Simulation summary

- NaLiS [P4/nmm], (0 0 1) slab: DFT-r2SCAN E_vac − E_VBM 3.83 eV
- Li2GeN2 [P21/c], (100) surface: DFT-r2SCAN E_surf 0.61 J m⁻²
- CsAg3Se2 [C2/m], (111) surface: DFT-r2SCAN (remark: perhaps lowered by a distortion) E_surf 0.26 J m⁻²
- AgSn2Te3 [Immm]: DFT-r2SCAN volume 29.2 Å3/atom
- Ti3Os [Fm-3m]: DFT-r2SCAN modulus of elasticity in shear 66 GPa, Young's modulus E 177 GPa
- InAl2N3 [Cmc21]: DFT-HSE06 magnetization M 0.00 μ_B/atom
- ScV2O6 [Pnc2]: r²SCAN+U (remark: the magnetic order is undecided) magnetization M 0.11 μ_B/atom
- Mn2FeSn3 [Cmmm]: PBEsol+DMFT at 600 K with a fixed double counting, paramagnetic gap in the paramagnetic DMFT spectral function 0.0 eV, largest equal-time local moment ⟨m_z²⟩^(1/2) from dynamical mean-field theory (DMFT) 3.19 μ_B, largest long-time local moment (z component, paramagnetic DMFT) 2.88 μ_B
- Rb2LiSb [Cmcm]: AFQMC on cohesion (with the RPA's size correction) AFQMC cohesive energy 2.07 eV/atom, proportion of the cohesion energy arising from correlation effects 49 %
- MgHgZn2Te4 [I-42m]: r²SCAN+rVV10 volume 30.9 Å3/atom
- Er3GaS6 [Cmc2_1]: DFT-HSE06 volume 22.2 Å3/atom [experiment: volume 21.75 Å³/atom (diffraction)]
- Cd4ZnO5 [Cmc2_1]: DFT-HSE06 magnetization M 0.00 μ_B/atom
- LiSbS [P4/nmm]: DFT-r2SCAN volume 23.1 Å3/atom
- Mn2Te3O8 [C2/c]: r²SCAN+U max. atomic moment 4.17 μ_B, saturation magnetic polarisation Js 0.00 T, magnetic energy difference ΔE = E_other − EFM (lowest-energy other order) -11 meV per magnetic atom
- Mg5Ta3N8 [R-3m]: DFT-r2SCAN bulk modulus 212 GPa
- Zr2Fe3Si [P6_3/mmc], double counting: fixed, bands: pbesol, kelvin: 600: PBEsol+DMFT at 600 K with a fixed double counting, paramagnetic gap in the paramagnetic DMFT spectral function 0.0 eV, ratio of the DMFT effective mass to the band mass 2.51, linear specific-heat coefficient γ (DMFT, per f.u.) 96.2 mJ/(mol K²), largest long-time local moment (z component, paramagnetic DMFT) 1.05 μ_B, largest equal-time local moment ⟨m_z²⟩^(1/2) from dynamical mean-field theory (DMFT) 2.03 μ_B
- GdNiSi2 [Cmcm], (131) surface: DFT-r2SCAN E_surf 1.44 J m⁻²
- K2Na2Gd4Nb2O13 [C2/c]: DFT-r2SCAN volume 14.7 Å3/atom [experiment: volume 14.74 Å³/atom (294 K, diffraction)]
- η-Mo3Ni3C: DFT-r2SCAN modulus of elasticity in shear 121 GPa, Young's modulus E 318 GPa
- Cu2HgGeSe2S2 [C2]: DFT-HSE06 theoretical band gap 0.76 eV
- SrPbTi2O6 [Amm2]: r²SCAN+U bulk modulus 111 GPa
- Ni2V2O7 [P21/c]: r²SCAN+DMFT at 600 K, paramagnetic largest equal-time local moment ⟨m_z²⟩^(1/2) from dynamical mean-field theory (DMFT) 1.89 μ_B, largest long-time local moment (z component, paramagnetic DMFT) 1.83 μ_B, paramagnetic DFT+DMFT gap 3.08 eV
- mullite-type BiMn2O5: DFT-HSE06 magnetization M 0.00 μ_B/atom
- KBiO2 [C2/c], (0 1 0) slab: DFT-r2SCAN E_surf 0.20 J m⁻²
- Li3Ni5O10 [P1]: r²SCAN+U max. atomic moment 1.65 μ_B, saturation magnetic polarisation Js 0.00 T, magnetic energy difference ΔE = E_other − EFM (lowest-energy other order) -2.5 meV per magnetic atom
- BaAl4O7 [C2/c], (1 1 -1) slab: DFT-r2SCAN E_surf 1.32 J m⁻²
- Y3NiAlS7 [P6_3]: DFT-r2SCAN theoretical band gap 1.59 eV
- YNi2Ga [Pmma]: DFT-r2SCAN bulk modulus 107 GPa
- HfMn4Ni15 [P4/mmm]: DFT-r2SCAN modulus of elasticity in shear 98 GPa, Young's modulus E 251 GPa
- (C5H9N2)(HF2) [P21/m]: derived from diffusion Monte Carlo on cohesion (with LDA's fixed nodes) and from the RPA on formation and cohesion (on r²SCAN's orbitals) cohesive energy missed by the RPA 0.24 eV/atom
- LiCoCrO4 [Imma]: DFT-HSE06 max. atomic moment 1.68 μ_B, saturation magnetic polarisation Js 0.36 T, magnetic energy difference ΔE = E_other − EFM (lowest-energy other order) 3 meV per magnetic atom
- Nd2Os2Ga [Immm]: DFT-r2SCAN (remark: 4f moments left out) magnetization M 0.00 μ_B/atom